Computed values

When InP (F-43m) is measured, a = 5.868 Å (zincblende, 232 K). Within B3LYP, ZB InP is found to have a length of lattice vector a of 5.986 Å.

Within BLYP, rhombohedral LuCo3 (R-3m) is found to have an E_f of -0.26 eV atom⁻¹.

In experiments on BAs (F-43m), the highest zone-centre phonon is 697.7 cm⁻¹ (zinc blende, single crystal, Raman spectroscopy). Within PBE0, c-BAs (remark: without LO-TO splitting) is found to have a highest phonon wavenumber at q = 0 (without LO–TO splitting) of 721 cm^-1.

In experiments on Ba4B11O20F (Cmc21), the volume is 12.04 Å³/atom (296 K, diffraction). Within rVV10, Ba4B11O20F (Cmc21) is found to have a V/N of 12.3 Å³/atom.

As measured, TiF3 (R-3c) has a cohesive energy of 5.36 eV per atom (heats of formation). rhombohedral TiF3 was studied in DFT (r2SCAN), where its E_coh equals 5.48 eV atom⁻¹.

Within r²SCANh, orthorhombic Re2P (Pnma) is found to have a C33 of 549 GPa, a C44 of 236 GPa and a C66 of 202 GPa.

In experiments on FeOCl (Pmmn), the bulk modulus is 45 GPa (FeOCl type, 6 K, XRD equation of state). orthorhombic FeOCl (Pmmn) was studied in vdW-DF-cx, Reuss's bound, as under hydrostatic pressure, where its bulk modulus K equals 18 GPa.

As measured, Ba3NiSb2O9 (P63mc) has a volume of 14.15 Å³/atom (diffraction). 6H-B phase of Ba3NiSb2O9 was studied in HSE06+D3, where its V/N equals 13.5 Å³/atom.

When CuFeO2 (R-3m) is measured, the highest zone-centre phonon is 692 cm⁻¹ (delafossite 3R rhombohedral, single crystal, 300 K, polarized micro-Raman). Within DFT (PBEsol), delafossite CuFeO2 (R-3m) (remark: without LO-TO splitting) is found to have a highest phonon wavenumber at q = 0 (without LO–TO splitting) of 679 cm^-1.

Measurements on LaNi5 (P6/mmm) find a volume of 14.42 Å³/atom (diffraction). Within MS2, CaCu5-type LaNi5 is found to have a V/N of 13.8 Å³/atom.

Within HSEsol, rhombohedral Sn4As3 (R-3m) (remark: the same as without the splitting, since it is a metal in HSEsol) is found to have a frequency of the highest optical mode at Γ with LO–TO splitting of 177 cm^-1.

In the lab, CdCr2Se4 (Fd-3m) shows a saturation moment per atom of 0.8543 μB (magnetometry). Within optB86b-vdW, spinel CdCr2Se4 is found to have a net spin moment of 0.86 μ_B/atom.